When SnSi3C4 (R3m) is calculated with HSEsol, the computed E_gap is 1.29 eV. We ran mBJ on In4Sb3As (P-43m) and found that its computed E_gap is 0.35 eV. When Sc6InGaAl4N12 (P-1) is calculated with r2SCAN0, the computed E_gap is 3.40 eV. In experiments on Ga0.5In0.5P (alloy, F-43m), the band gap is 1.98 eV. When chalcopyrite InGaP2 (I-42d) is calculated with GGA-PBE, the computed E_gap is 1.21 eV. We ran HSE on a slab model of the (001) surface of KCl (≈12 Å thick, K → Au substitution at the outermost K sites) and found that its computed E_gap is 2.05 eV. When orthorhombic Ca2Ge is calculated with r²SCAN, the computed E_gap is 0.60 eV. We ran r²SCAN on the (11-20) surface of WMoN2 (P3m1) (5.8 Å film) (remark: doubtful: so small a gap may close between the k-points) and found that its computed E_gap is 0.06 eV. When the (11-20) facet of Y2Ni2SiTe (R3m) (4.3 Å thin film) is calculated with GGA-PBE, the computed E_gap is 0.00 eV. We ran HSE06@PBE on the (11-20) surface of InAlSb2 (P3m1) (4.5 Å film) and found that its computed E_gap is 1.99 eV. Experiment gives bulk Cd (P63/mmc) a band gap of 0 eV (a metal, no gap). We ran GGA-PBEsol on the (001) facet of Cd (I4/mmm) (10.1 Å thin film) and found that its computed E_gap is 0.00 eV. As measured, BN (P-6m2) has an optical gap of 5.83 eV (film, 1 layer, UV-vis absorption). We ran PBE0@PBE on a 2D sheet of BN (P-6m2) (3-layer stack) and found that its computed E_gap is 6.45 eV. Experimentally, bulk SiC (beta, F-43m) has a band gap of 2.4 eV. When the (110) facet of 3C-SiC (slab thickness 10.8 Å, H-passivated) is calculated with HSE06@PBE, the computed E_gap is 2.75 eV. We ran HSE06@PBE on the (110) facet of BaSrO2 (P4/mmm) (13.6 Å thin film) and found that its computed E_gap is 3.27 eV. When tetragonal ZrOS (P4/nmm) is calculated with PBEsol0, the computed E_gap is 2.26 eV. We ran HSE on the (11-20) facet of B2AlP2As (P3m1) (3.5 Å thin film) and found that its computed E_gap is 2.23 eV. We ran DFT-LDA on the (10-10) facet of breithauptite (NiSb) (P63/mmc) (13.7 Å thin film) and found that its computed E_gap is 0.00 eV.